DFT results

With r2SCAN+U, we obtain for F3Fe2O5V2 in Pm a net spin moment of 0.00 μB per atom.
Calculations on KO3Se in P2_1/m with DFT-r2SCAN yield a formation energy from the elements of -1.27 eV per atom.
Calculations on anti-K2NiF4-type Ca4OSb2 with DFT-PBE yield a net spin moment of 0.00 μB per atom.
Calculations on AlO4Pa in I4_1/amd with DFT-r2SCAN yield a net spin moment of 0.00 μB per atom.
With r2SCANh, we obtain for CrF2 (chromous fluoride) in P2_1/c a cell volume per atom of 13.0 A^3/atom. In experiments on it, the volume is 12.96 Å³/atom (diffraction).
Calculations on GdNiZn in Pnma with DFT-PBE yield a shear modulus G of 26.6 GPa and a Young's modulus (Y) of 72 GPa.
Calculations on GaRe2V in P4/mmm (non-spin-polarized) with DFT-r2SCAN yield a formation energy from the elements of -0.09 eV per atom.
Calculations on CuO4V2 in Fd-3m with DFT-r2SCAN yield a largest atom-resolved magnetic moment of 1.30 μB, a magnetization of 0.49 T, a magnitude of the spin polarisation of the Fermi-level density of states of 100 % and a magnetic energy difference ΔE = E_other − EFM (lowest-energy other order) of 22 meV per magnetic atom.
Calculations on NiTiIrO6 in P312 with r2SCAN+U yield a theoretical density of 7.12 g/cm³, an energy relative to the most stable decomposition products of 106 meV/atom and a density of states at the Fermi energy of 0.03 per eV per atom.
Calculations on F6K2Ru in C2/m with r2SCAN+rVV10 yield a cell volume per atom of 14.1 A^3/atom.
With DFT-r2SCAN, we obtain for NaMgBi in Cmc21 a theoretical density of 5.09 g/cm³, an energy relative to the most stable decomposition products of 44 meV/atom and an atomisation energy per atom of 2.18 eV per atom.
With DFT-HSE06, we obtain for Sr3MgSiP4 in C2 a calculated bandgap of 2.07 eV.